According to DFT-PBEsol, KLaTiO4 (space group P4/nmm) has a lattice parameter a of 3.816 Å, a c lattice constant of 13.41 Å, a ρ_calc of 4.928 g/cm^3, an average nearest-neighbor distance of 2.110 Å and a min. internuclear distance of 1.743 Å. In experiments on KLaTiO4 (P4/nmm), a = 3.842, c = 13.47 Å (298 K, X-ray powder diffraction). According to PET-MAD-S 1.6 (machine-learned potential), In10SbP3As6 (space group P1, No. 1) has a formation enthalpy of -0.4 eV/atom. According to MACE-MPA-0 (machine-learned potential), the TiTaC2(11-20) surface (space group R-3m, No. 166) (6.2-Å-thick slab) has a surface energy of 3.1 J m⁻². According to DFT (LDA), a 2D slab of NbSe2 (space group P63/mmc, No. 194) (N = 2 layers) has a density of electronic states g(E) within roughly 0.2 eV on either side of the Fermi level of 0.862 states/eV per atom.